First-principles data

ZrS2 in Fd-3m, (001) surface, 7.7 Å film | r2SCAN+SOC | valence band maximum below the vacuum level 5.99 eV [measured: ZrS2 (P-3m1): ionisation energy 6.9 eV (single crystal, (001) face, photoemission threshold)]
TiS3 in P21/m, Fe substituting for Ti, 1 in 8 | DD-RSH-CAM | calculated widest band gap in the vicinity of the Fermi level 1.407 eV | calculated energy separation between the highest filled and lowest empty states 1.407 eV [measured: undoped TiS3 (P21/m): band gap 0.9 eV (77 K, photocurrent spectroscopy)]
CdHgTe₂ in P3m1, #156, Li(Hg) (site 2 of 2), 1 in 8 | WC (remark: doubtful: it includes the strain energy of another functional's geometry) | substitution energy E_sub -0.91 eV
MnFe₂Pt in I4/mmm, #139, (100) facet, 3.6 Å film | DFT-PBEsol (remark: not the ground state) | electron work function 4.28 eV
BaAgBi in P4/nmm, #129, (100) facet, 7.5 Å film | DFT-r2SCAN | γ_surf 0.56 J/m²
FeSeS in P213, neutral Se-on-S antisite, 24-atom cell, from the pure elements | SevenNet-0 (machine-learned potential) | formation enthalpy 0.43 eV
Y₆Rh₅Pd in Cmmm, #65, (010) facet, 21.5 Å film | vdW-DF3-opt2 | average DOS within approximately ±0.2 eV of the Fermi level 0.557 states/eV per atom
InAl₆N₇ in Imm2, #44 | DFT-HSE06 | calculated widest band gap in the vicinity of the Fermi level 3.636 eV | calculated energy separation between the highest filled and lowest empty states 3.636 eV
NaTiAlTaO6 in R3 | QSGW | calculated E_g 3.09 eV
Th₂Tl₂Au₂Se₅S in Amm2, #38 | DFT-r2SCAN (remark: doubtful: it includes the strain energy of another functional's geometry) | formation energy from the elements -1.18 eV per atom
InAl9Sb10 in P1, neutral Sb vacancy (site 3 of 10), 40-atom cell, from the pure elements | AM05 (remark: doubtful: it includes the strain energy of another functional's geometry) | formation enthalpy 3.13 eV
SrGeF in R3̄m, #166, (112̄0) facet, 4.1 Å film | DFT-PBEsol | valence band maximum below the vacuum level 3.48 eV
Hf2ZrSnSeS7 in P1 | rev-vdW-DF2 | calculated E_g 0.00 eV
CsMg2Cd2As3 in Pmmm | DFT (LDA) | calculated widest band gap in the vicinity of the Fermi level 0.466 eV | calculated energy separation between the highest filled and lowest empty states 0.466 eV
cesium sodium iron chloride in I4/mmm, #139 | DFT-r2SCAN | lattice parameter a 7.328 Å | unit-cell parameter c 10.36 Å
HfGaAl in P4/nmm, #129, (100) facet, 5.8 Å film | DFT-PBEsol (remark: doubtful) | average DOS within approximately ±0.2 eV of the Fermi level 0.803 states/eV per atom
InGeI3 in Cmcm, (110) surface, 4.1 Å film | DFT-HSE06 (remark: doubtful: the cell's symmetry or starting geometry may have kept it from a lower structure) | calculated direct gap E_g,dir 1.778 eV
Ba₃SiI₂ in Fddd, #70, As(Si), 1 in 4 | DFT-r2SCAN | lattice parameter a 10.09 Å | lattice parameter b 14.09 Å | unit-cell parameter c 29.56 Å | mean distance between the dopant and its 6 nearest neighbours 3.281 Å | ΔV_atom/V_atom -1.830 %
YCoGa in P31m, Hg substituting for Ga, 1 in 9 | BEEF-vdW (remark: doubtful: it includes the strain energy of another functional's geometry) | substitution energy E_sub 1.22 eV
MgCdZn₂O₄ in P4̄2m, #111, Bi(Mg), 1 in 4 | r2SCAN+D3(BJ)-ATM+SOC | calculated widest band gap in the vicinity of the Fermi level 1.747 eV | calculated energy separation between the highest filled and lowest empty states 0.000 eV
YScInN₃ in Pmmn, #59, Pb(In), 1 in 8 | DFT-r2SCAN | substitution energy E_sub 2.45 eV
Nb₅WMn₄ in P4/mmm, #123, (110) facet, 6.5 Å film | r2SCAN+rVV10 | average DOS within approximately ±0.2 eV of the Fermi level 0.677 states/eV per atom | spin polarisation of the electronic states near the Fermi level -23.46 % | maximum local spin moment 3.297 Bohr magnetons
AgGeAsO₅ in C2/c, #15, V(As)×, 32-atom cell | DFT (LDA) | total magnetic moment per cell 0.996 Bohr magnetons | maximum local spin moment 0.251 Bohr magnetons
Ca2YZn3 in P4/mmm, (110) surface, 7.6 Å film | DFT-HSE06 (remark: doubtful: it includes the strain energy of another functional's geometry) | γ_surf 0.86 J/m²